Simulation summary

compound  symmetry  system  experiment  theory  remark  result
Sc3CoIn3Ge2  P-62m  (10-10) surface, 12.1 Å film  -  r²SCAN  -  density of states within about 0.2 eV of the Fermi level 0.490 states/eV per atom
tetragonal Rb2K2OBr2  I4/mmm, tetragonal  (100)-oriented surface, film 10.3 angstroms in thickness  -  r2SCAN+D4  -  electron affinity 1.23 eV
rhombohedral Ba6IrPtAu2  R3, rhombohedral  neutral platinum self-interstitial (Pt_i), periodic cell with 30 atoms  -  r2SCAN+D3(BJ)-ATM+SOC  -  density of states within about 0.4 eV of the Fermi level 0.596 states/eV per atom
monoclinic Au3Ag4  C2/m, monoclinic  (100)-oriented surface, film 12.3 angstroms in thickness  -  GGA-PBEsol  -  surface energy 1.17 J/m²
orthorhombic TaMoRuRh5  Amm2, orthorhombic  -  -  GGA-PBEsol  -  density of states within about 0.4 eV of the Fermi level 0.651 states/eV per atom
orthorhombic SnGe2  Imma, orthorhombic  -  -  PET-MAD-S 1.6 (machine-learned potential)  -  volume 26.9 Å³ per atom
rhombohedral Bi2SSe2  R3m, rhombohedral  two-dimensional crystal, 1-layer  -  r2SCAN+rVV10  doubtful  electron affinity 5.25 eV
rhombohedral Tl2InBiBr6  R3, rhombohedral  thallium-site cadmium (CdTl) (site 2 of 2), substitution level 1/8  -  HSE  -  computed widest gap near the Fermi level 1.005 eV; computed gap between filled and empty levels 0.847 eV; net spin moment of the cell 1 μB; largest spin moment on one atom 0.432 μB
BaScSn  P4/nmm  -  -  HSE  doubtful: it includes the strain energy of another functional's geometry  energy of formation -0.65 eV per atom
monoclinic MgIrP  P21/c, monoclinic  (010)-oriented surface, film 10.3 angstroms in thickness  -  r2SCAN+SOC  -  work function 4.42 eV
SrRh2Sn2  P4/nmm  neutral Rh vacancy (5-fold site), 30-atom cell, from the pure elements  -  SOGGA  doubtful: it includes the strain energy of another functional's geometry  defect formation energy 1.08 eV
BaMg2P2O8  P-3  (10-11) surface, 12.0 Å film  -  r²SCAN  -  electron affinity 1.70 eV
tetragonal GeSiC  I-4m2, tetragonal  silicon-site gallium (GaSi), substitution level 1/10  -  HSE  -  substitution energy -0.43 eV
Pb2SnS3  Pmmn  (010) surface, 18.6 Å film  -  HSE  -  surface energy 0.24 J/m²
tetragonal Cs2AgPbBr5Cl  I4mm, tetragonal  -  -  rev-vdW-DF2  doubtful: it includes the strain energy of another functional's geometry  energy of formation -1.36 eV per atom
MgYRh  Pnma  Ag substituting for Mg, 1 in 8  -  r2SCAN+SOC  -  density of states within about 0.4 eV of the Fermi level 0.467 states/eV per atom
monoclinic Zr2Pt3Se10  C2/m, monoclinic  two-dimensional crystal, N = 2 layers  -  r2SCAN+D3(BJ)  -  cleavage energy 0.41 J/m²
Co  -  (0001) film, about 15 Å thick, with Fe for the outermost Co  -  r²SCAN  -  density of states within about 0.2 eV of the Fermi level 0.801 states/eV per atom; spin polarisation near the Fermi level -61.54 %; largest spin moment on one atom 3.165 μB
cubic K2NaRhF6  Fm-3m, cubic  (110)-oriented surface, film 11.8 angstroms in thickness  -  HISS  -  ionization potential 7.67 eV
tetragonal Ba2IrO4  I4/mmm, tetragonal  -  a = 4.03, c = 13.333 Å (K2NiF4-type layered perovskite, tetragonal)  r²SCAN  -  lattice constant a 4.010 Å; lattice constant c 13.36 Å
rhombohedral ordered GeS0.5Te0.5  R3m, rhombohedral  (11-20)-oriented surface, film 6.0 angstroms in thickness  -  GGA-PBEsol  -  ionization potential 4.75 eV
Ba3Mg4La  P4/mmm  Ca substituting for La, 1 in 4  -  HSE  -  substitution energy 0.22 eV
tetragonal AgCu2I4  I-4, tetragonal  neutral silver vacancy defect (VAg), pure-element reservoirs, 35-atom supercell  -  r2SCAN+SOC  doubtful: it includes the strain energy of another functional's geometry  defect formation energy 0.70 eV
tetragonal lutetium niobate  I41/amd, tetragonal  -  -  MACE-MPA-0 (machine-learned potential)  -  elastic constant C11 229.6 GPa; elastic constant C12 105.0 GPa; elastic constant C13 81.12 GPa; elastic constant C33 223.5 GPa; elastic constant C44 -85.80 GPa; highest zone-centre vibration of the computed cell 884.5 cm⁻¹
orthorhombic Pt3Cu5  Cmmm, orthorhombic  copper-site cadmium (CdCu) (site 1 of 3), substitution level 1/20  -  r²SCAN  -  lattice constant a 7.150 Å; lattice constant b 7.679 Å; lattice constant c 3.855 Å; mean distance from the doped site to its 12 nearest neighbours 2.718 Å; change in volume per atom 1.579 %
SrCa3S2Cl4  Pm  -  -  rVV10  -  hole mass (harmonic mean over directions) 1.017 m_e; shear modulus (Hill average) 14.20 GPa; Young's modulus (Hill average) 36.15 GPa; highest zone-centre vibration of the computed cell 273.3 cm⁻¹; energy of mixing from Ca2SCl2 and Sr2SCl2 in the R-3m structure 6.703 meV/atom; Poisson's ratio (Hill average) 0.273
monoclinic Zr4S5SeTe2  Pm, monoclinic  sulfur-site arsenic (AsS) (site 5 of 5), substitution level 1/15  -  HSE06+D3(BJ)  doubtful  substitution energy 2.41 eV
orthorhombic TaW3S2Se6  Pmm2, orthorhombic  selenium-site chlorine (ClSe) (site 1 of 3), substitution level 1/12  -  rVV10  -  substitution energy 0.10 eV
orthorhombic Pd3Bi  Pmma, orthorhombic  -  -  GGA-PBEsol  -  energy of formation -0.26 eV per atom
monoclinic Fe3Co  C2/m, monoclinic  -  -  HSE  -  density of states within about 0.4 eV of the Fermi level 0.297 states/eV per atom; spin polarisation near the Fermi level -35.37 %; largest spin moment on one atom 3.047 μB
orthorhombic In5GaP3As3  Pmm2, orthorhombic  phosphorus-site tellurium (TeP) (site 3 of 3), substitution level 1/6  -  SevenNet-0+D3(BJ) (machine-learned potential)  -  substitution energy 0.29 eV
rhombohedral Zr2WTi2C5  R3m, rhombohedral  zirconium-site tantalum (TaZr) (site 1 of 2), substitution level 1/8  -  r²SCAN  -  lattice constant a 3.164 Å; lattice constant c 38.72 Å; mean distance from the doped site to its 6 nearest neighbours 2.240 Å; change in volume per atom -0.910 %